DFT results

WC run on CuHfF6 [P-1] finished: mean density of states in a window of roughly ±0.2 eV centred on EF = 0.792 states/eV per atom
r2SCAN run on AlBAs2 [R3m] finished: volumetric mass density = 4.258 g cm⁻³, ⟨dNN⟩ = 2.184 Å, length of lattice vector a = 3.694 Å, unit-cell parameter c = 18.58 Å, average Al-site bond length (4 nearest neighbors) = 2.381 Å
EAM (force field) run on TiPt4Al [F-43m] finished: average volume per atom = 16.3 Å^3/atom
PBE run on AuNi6Al [P4/mmm] (remark: doubtful: it includes the strain energy of another functional's geometry) finished: E_f = -0.15 eV/atom
LDA run on LiLa4CuO8 [Cmmm], +1.6% uniaxial deformation along [100] finished: elastic strain energy = 1.667 meV/atom, stress along the uniaxial loading direction (positive for tension) = 2.841 GPa
LDA run on ordered PtGe0.375Si0.625 [Pm], strained +1.5% in shear between [010] and [100] finished: mean density of states in a window of roughly ±0.4 eV centred on EF = 0.253 states/eV per atom, elastic strain energy = 0.630 meV/atom, tangential stress = 0.910 GPa
PBEsol run on ordered PbZr0.5Ti0.5O3 [P4mm] (remark: without LO-TO splitting) finished: ω_max(Γ) = 783 1/cm
PET-OMat-S (machine-learned potential) run on mercury thioindate [I-4] finished: average volume per atom = 27.2 Å^3/atom [experimental value: HgIn2S4 (Fd-3m): volume 22.57 Å³/atom (diffraction)]
r2SCAN run on RuSi2 [Fm-3m] (remark: without LO-TO splitting) finished: ω_max(Γ) = 267 1/cm
PBE run on ordered Mg0.5Zn0.5O [R3m], under biaxial strain of -3% in the (0001) plane finished: εzz (z normal to the (0001) plane) = 2.099 %
r2SCAN run on AlCd2 [I4/mmm] finished: frequency of the lowest Γ-point optical mode (negative values denote imaginary frequencies) = 85.42 1/cm
PBEsol run on anatase-type tin(IV) oxide [I41/amd] finished: modulus of rigidity (Hill average) = 49.67 GPa, Hill Young's modulus EH = 134.4 GPa, single-crystal elastic constant C11 = 291.8 GPa, single-crystal elastic constant C12 = 71.63 GPa, single-crystal elastic constant C13 = 113.2 GPa [experimental value: SnO2 (P42/mnm): shear modulus 98 GPa (polycrystal, 293 K), Young's modulus 263 GPa (298 K)]
SCAN run on ZnIn2SnO6 [P-6m2], P = 15 GPa finished: calculated band gap Eg = 0.00 eV
PBEsol run on monoclinic InGaO3 [C2/m], -3% biaxial strain in the (001) plane finished: elastic strain energy = 19.57 meV/atom, average in-plane stress (tensile positive) = -8.019 GPa
PBEsol run on Ag2PdO2 [Immm], strained +2.25% in shear between [010] and [001] finished: ⟨dNN⟩ = 2.125 Å, minimum distance from Ag to its nearest neighbors = 2.246 Å, largest Ag–ligand distance in the first coordination shell = 2.254 Å
PBE run on zinc-blende Si0.5Ge0.5 finished: calculated smallest direct gap = 1.306 eV